- Fe<sub>2</sub>Ni<sub>7</sub> (P-31m, No. 162): r²SCAN largest atomic moment 2.99 μB, magnetisation 1.28 T, size of the spin polarisation at Fermi level 65 %, lead of parallel spins over the best other order 34 meV per magnetic atom
- Zr<sub>4</sub>Co<sub>4</sub>Ge<sub>7</sub> (I4/mmm, No. 139): r²SCAN largest atomic moment 0.58 μB, magnetisation 0.00 T, size of the spin polarisation at Fermi level 0.00 %, lead of parallel spins over the best other order -6 meV per magnetic atom
- YTi<sub>2</sub>Al<sub>4</sub> (I4/mmm, No. 139): r²SCAN largest atomic moment 0.67 μB, magnetisation 0.00 T, size of the spin polarisation at Fermi level 0.00 %, lead of parallel spins over the best other order -12 meV per magnetic atom
- Ca<sub>6</sub>VO<sub>8</sub> (Fm-3m, No. 225): r²SCAN (remark: the magnetic order is undecided) largest atomic moment 0.79 μB, magnetisation 0.00 T, lead of parallel spins over the best other order -1 meV per magnetic atom
- LiGdSn2 (P4/mmm): r²SCAN largest atomic moment 7.21 μB, magnetisation 0.00 T, size of the spin polarisation at Fermi level 0.00 %, lead of parallel spins over the best other order -40 meV per magnetic atom
- Mg<sub>2</sub>ScCr<sub>3</sub>S<sub>8</sub> (R-3m, No. 166): r2SCAN+rVV10 largest atomic moment 2.78 μB, magnetisation 0.00 T, lead of parallel spins over the best other order -3 meV per magnetic atom
- Mn<sub>2</sub>CoGe (Imm2, No. 44): r²SCAN largest atomic moment 3.50 μB, magnetisation 0.00 T, size of the spin polarisation at Fermi level 0.00 %, lead of parallel spins over the best other order -43 meV per magnetic atom [measured: Mn2CoGe (F-43m): saturation moment per atom 0.7475 μB (polycrystal, 5 K, SQUID)]
- Ti<sub>5</sub>Zn<sub>2</sub>Al (I4/mmm, No. 139): r²SCAN (remark: the magnetic order is undecided) largest atomic moment 0.56 μB, magnetisation 0.21 T, size of the spin polarisation at Fermi level 1 %